First-principles data

compound & symmetry & case & functional & remark & result & lab value \\
\hline
NiRuSi$_4$ & R$\bar{3}$m, rhombohedral & - & DFT (LDA) & - & density of states within about 0.2 eV of the Fermi level 0.342 states/eV per atom & - \\
FeTi & Pm$\bar{3}$m, cubic & (001)-plane biaxial strain: +3.6% & DFT (r2SCAN) & doubtful & density of states within about 0.2 eV of the Fermi level 0.204 states/eV per atom & - \\
BaTaO3 & Pm-3m & - & AM05 & - & density of states within about 0.2 eV of the Fermi level 0.226 states/eV per atom & - \\
CoFe$_3$Te$_4$ & P$\bar{4}$m2, tetragonal & (001)-plane biaxial strain: -3% & revTPSS & - & density of states within about 0.2 eV of the Fermi level 0.777 states/eV per atom; spin polarisation near the Fermi level -1.70 %; largest spin moment on one atom 2.096 μB & - \\
PtCo$_2$Fe$_3$ & P$\bar{3}$m1, trigonal & - & DFT (PBE) & - & density of states within about 0.2 eV of the Fermi level 1.087 states/eV per atom; spin polarisation near the Fermi level -72.85 %; largest spin moment on one atom 2.848 μB & - \\
rock-salt NbN & - & - & rev-vdW-DF2 & - & density of states within about 0.2 eV of the Fermi level 0.497 states/eV per atom; mean Fermi velocity 8.201 10⁵ m/s; shear modulus (Hill average) 126.9 GPa; Young's modulus (Hill average) 335.6 GPa; energy relative to the I41md structure 139.9 meV/atom; Poisson's ratio (Hill average) 0.322 & shear modulus = 165 GPa (Voigt average of elastic constants measured by neutron scattering), Young's modulus = 360 GPa (cubic, 298 K), Poisson's ratio = 0.26 (sound velocity) \\
ordered Ge$_{0.2}$Si$_{0.8}$C & R3m, rhombohedral & at a pressure of 5 GPa & DFT (PBEsol) & - & density of states within about 0.2 eV of the Fermi level 0.180 states/eV per atom & - \\
Al$_3$NiPt & P3m1, trigonal & (11$\bar{2}$0)-plane biaxial strain: -1% & DFT (PBEsol) & - & density of states within about 0.2 eV of the Fermi level 0.209 states/eV per atom; energy relative to the unstrained cell 2.835 meV/atom; mean in-plane stress, positive in tension -3.122 GPa & - \\
WSnTe$_4$ & P$\bar{6}$m2, hexagonal & - & optB88-vdW & doubtful: the k-mesh, or the interpolation on it, may be too coarse & density of states within about 0.2 eV of the Fermi level 0.388 states/eV per atom & - \\
Ag & Fm$\bar{3}$m, cubic & - & DFT (LDA) & - & density of states within about 0.2 eV of the Fermi level 0.256 states/eV per atom; mean Fermi velocity 14.37 10⁵ m/s & - \\
ordered HgS$_{0.25}$Se$_{0.25}$Te$_{0.5}$ & P2/m, monoclinic & - & rSCAN & doubtful & density of states within about 0.2 eV of the Fermi level 0.514 states/eV per atom & - \\
orthorhombic SnTi$_3$ & - & uniaxial strain ε = +2% along [010] & DFT (PBE) & - & density of states within about 0.2 eV of the Fermi level 0.949 states/eV per atom & - \\
MnPC & Pmm2 & - & DFT (PBEsol) & - & density of states within about 0.2 eV of the Fermi level 0.535 states/eV per atom; spin polarisation near the Fermi level -39.07 %; largest spin moment on one atom 3.093 μB & - \\
ilmenite MnCoO$_3$ & - & (0001)-plane biaxial strain: -1.6% & DFT (LDA) & not the ground state & density of states within about 0.2 eV of the Fermi level 0.678 states/eV per atom; spin polarisation near the Fermi level -73.63 %; largest spin moment on one atom 2.874 μB & - \\
WRuO4 & Cmmm & - & DFT (PBE) & - & density of states within about 0.2 eV of the Fermi level 0.477 states/eV per atom & - \\
MoNb$_2$V$_2$C$_5$ & R$\bar{3}$m, rhombohedral & - & r2SCAN+rVV10 & - & density of states within about 0.2 eV of the Fermi level 0.507 states/eV per atom & - \\
Co$_3$Ti$_3$Ge$_2$Si & P$\bar{6}$, hexagonal & uniaxial strain ε = +3.6% along [1$\bar{1}$00] & DFT (r2SCAN) & - & density of states within about 0.2 eV of the Fermi level 0.769 states/eV per atom; energy relative to the unstrained cell 11.22 meV/atom; uniaxial stress, positive in tension 7.315 GPa & - \\
HfSi & Fm$\bar{3}$m, cubic & - & DFT (LDA) & - & density of states within about 0.2 eV of the Fermi level 0.266 states/eV per atom; mean Fermi velocity 4.449 10⁵ m/s & - \\
CaPbNb2O6 & P4/mmm & - & SCAN & - & density of states within about 0.2 eV of the Fermi level 0.333 states/eV per atom & - \\
Pt$_2$Pd$_3$Ge$_2$Sn$_3$ & P3m1, trigonal & at a pressure of 4 GPa & SCAN & - & density of states within about 0.2 eV of the Fermi level 0.440 states/eV per atom & - \\
TaNb2CN2 & Imm2 & -1.5% biaxial strain in the (001) plane & DFT (r2SCAN) & - & density of states within about 0.2 eV of the Fermi level 0.246 states/eV per atom; energy relative to the unstrained cell 9.443 meV/atom; mean in-plane stress, positive in tension -9.265 GPa & - \\
Mo$_2$WTa$_2$ & Fmmm, orthorhombic & - & DFT (PBEsol) & - & density of states within about 0.2 eV of the Fermi level 0.542 states/eV per atom & - \\
HfSnS4 & Cmmm & +1.5% uniaxial strain along [100] & rev-vdW-DF2 & - & density of states within about 0.2 eV of the Fermi level 0.069 states/eV per atom & - \\
ordered Hf$_{0.5}$Ti$_{0.5}$N & Pmmn, orthorhombic & - & PBE+rVV10L & - & density of states within about 0.2 eV of the Fermi level 0.328 states/eV per atom & - \\